## IrCoRhAl₄ in Amm2, (001) biaxial strain, ε = +1%
PET-OMat-S (machine-learned potential) results
cell volume per atom: 14.6 Å³/atom

## Sc₃Mn₂IrSnGe₂ in Amm2, +1.5% axial strain in the [010] direction
PBEsol results
cell volume per atom: 17.1 Å³/atom

## NbAuIn in P6₃/mmc
MS1 results
cell volume per atom: 18.4 Å³/atom

## Fe₂Pd₃Ni₃ in Pmmm, (001) biaxial strain, ε = -3%
MACE-MPA-0 (machine-learned potential) results
cell volume per atom: 12.7 Å³/atom

## MgHg₅Te₆ in P3m1, +0.5% axial strain in the [112̄0] direction
SevenNet-l3i5 (machine-learned potential) results
cell volume per atom: 36.8 Å³/atom

## Ga₃Al₄P₆As in R3m, (0001) biaxial strain, ε = +1.2%
PBEsol results
cell volume per atom: 21.0 Å³/atom

## Ga₃Al₂P₄As in R3m
r²SCAN results
cell volume per atom: 20.8 Å³/atom

## HfZrSn₂Se₂Te₆ in Pm
rev-vdW-DF2 results
cell volume per atom: 30.4 Å³/atom

## MgCuAgZn₆ in Cm, (010) biaxial strain, ε = +0.75%
SevenNet-l3i5 (machine-learned potential) results
cell volume per atom: 15.4 Å³/atom

## wolframite-type iron orthovanadate in P2/c
SevenNet-l3i5 (machine-learned potential) results
cell volume per atom: 10.3 Å³/atom
measured: FeVO4 (Cmcm): volume 11.86 Å³/atom (diffraction)

## Mg₃Zr₂TaZn₃Sn₃ in P1̄, P1̄ ordered phase, 67% dissimilar pairs
PBEsol results
cell volume per atom: 18.6 Å³/atom

## ScSbSe₃ in P2₁/m, (001) biaxial strain, ε = +1.6%
r²SCAN+D3(BJ) results
cell volume per atom: 26.6 Å³/atom

## Ti₂TaC in P6₃/mmc, at a pressure of 10 GPa
HSE03 results
cell volume per atom: 13.5 Å³/atom

## InSc₃STe₅ in Cm
rVV10 results
cell volume per atom: 30.7 Å³/atom

## CdMgS₂ in I4̄2d
r²SCAN results
cell volume per atom: 23.9 Å³/atom

## ZrMoSi in Pnma, +0.75% biaxial strain in the (001) plane
PET-OMat-S (machine-learned potential) results
cell volume per atom: 17.1 Å³/atom